ordered CuS0.5Te0.5 (space group I-42d); BEEF-vdW; density of states within about 0.2 eV of the Fermi level 0.759 states/eV per atom
Fe4CoB2Si (space group Fmmm), phosphorus at the boron position, sublattice concentration 1/8; DFT (PBEsol) (remark: doubtful: it relaxed to a cell whose proportions differ from the given one's by over 8%); substitution energy 0.1 eV
TiRh6Al5 (space group Cmmm); rev-vdW-DF2; density of states within about 0.4 eV of the Fermi level 0.505 states/eV per atom
La4RuIr(100) surface (space group Cmmm), 18.8 Å thick film; DFT (PBEsol); surface energy 0.8 J/m2
MoAlSb, slab cut parallel to the (100) plane, ≈9 Å thick, Al → In substitution at the outermost Al sites; DFT (r2SCAN); density of states within about 0.2 eV of the Fermi level 0.634 states/eV per atom
Na2LiWO3F3 (space group R3); r2SCANh; computed band gap 5.8 eV
ordered WSe0.5Te1.5 (space group Pm); rVV10; bulk modulus 42 GPa
PtGe2 (space group P-1); hybrid DFT (HSE06); density of states within about 0.4 eV of the Fermi level 0.344 states/eV per atom
V3B2 (space group P4/mbm), (101) surface, 7.9 Å film; DFT (PBEsol); density of states within about 0.2 eV of the Fermi level 0.636 states/eV per atom
A15 Nb3Sn (space group Pm-3n), Mo substituting for Sn, 1 in 8; DFT (PBEsol); substitution energy 0.4 eV
Sr3Fe2SnO9 (space group P-3), neutral O vacancy (next to 2 Fe), 45-atom cell, from the pure elements; DFT (PBEsol); formation energy 1.6 eV
CsMgBi (space group P4/nmm); TM; computed band gap 0.6 eV
In5GaTeSe5 (space group Cm), two-dimensional crystal, layer number N = 1; rVV10 (remark: doubtful); ionization energy 5.8 eV
TaV3Ga2C2 (space group P3m1); DFT (r2SCAN); volume 12 Å³/atom
Hf3Ge2 (space group P4/mbm), (101) surface, 4.9 Å film; optB88-vdW; density of states within about 0.2 eV of the Fermi level 0.820 states/eV per atom
CuCoS2 (space group R-3m); PBEsol+U; hole mass (harmonic mean over directions) 0.613 m_e
LiSnBr3, two-dimensional crystal; DFT (PBEsol); electron affinity 3.7 eV
Co2ZrSi2 (space group I4/mmm), Cd substituting for Si, 1 in 10; DFT (LDA); density of states within about 0.4 eV of the Fermi level 0.640 states/eV per atom
Sr2Cu2ZnO2Se2(100) surface (space group I4/mmm), 4.0 Å thick film; DFT (PBEsol) (remark: doubtful: the gap is so narrow that the bands may be crossed or inverted); computed smallest direct gap 0.104 eV; vs experiment: bulk Sr2Cu2ZnO2Se2 (I4/mmm): band gap 2.16 eV (powder, diffuse reflectance)
TaRh (space group P4/nmm), (001) surface, 11.9 Å film; PBEsol+SOC; computed band gap 0.0 eV; vs experiment: bulk TaRh (phase not stated): band gap 0 eV (a metal, no gap)
magnesium monosulfide (space group P4_2/mnm); PET-MAD-S 1.6+D3(BJ) (machine-learned potential); volume 23 Å³/atom; vs experiment: MgS (Fm-3m): volume 17.61 Å³/atom (diffraction)
CaLaInSn (space group F-43m), neutral Sn interstitial, 32-atom cell; DFT (PBEsol); density of states within about 0.4 eV of the Fermi level 0.641 states/eV per atom
Rb4OBr2(001) surface (space group I4/mmm), 8.5 Å thick film; WC; ionization energy 2.6 eV
Zr2CoS4(010) surface (space group Cm), 5.4 Å thick film; DFT (PBEsol); ionization energy 4.6 eV
CaCu4Si3 (space group P4/mmm), antimony at the silicon position (5-fold site), sublattice concentration 1/12; hybrid DFT (HSE06); substitution energy -0.3 eV
Y3Sc3SiSe3S2 (space group P1); N12; density of states within about 0.4 eV of the Fermi level 0.447 states/eV per atom
TiTa2Mo6 (space group P-31m); DFT (PBEsol); density of states within about 0.4 eV of the Fermi level 0.674 states/eV per atom
Ti2Nb3N5(100) surface (space group C2/m), 10.2 Å thick film; DFT (r2SCAN); mean distance to the nearest neighbour 2.062 Å; distance between the film's outermost nuclei 9.515 Å; shortest distance between two atoms 1.992 Å
ErCu2Si2 (space group I4/mmm), (100) surface, 5.9 Å film; PET-OMat-S (machine-learned potential); surface energy 1.6 J/m2
Hf2TaS5Te (space group P3m1), chlorine at the sulfur position (site 4 of 5), sublattice concentration 1/20; rVV10; substitution energy 0.0 eV
Ba2Sr6Ca(100) surface (space group C2/m), 18.7 Å thick film; HSEsol; density of states within about 0.2 eV of the Fermi level 1.202 states/eV per atom
Ge8S3SeTe4 (space group P1); DFT (PBEsol); lattice constant a 3.976 Å; lattice constant b 9.102 Å; lattice constant c 10.99 Å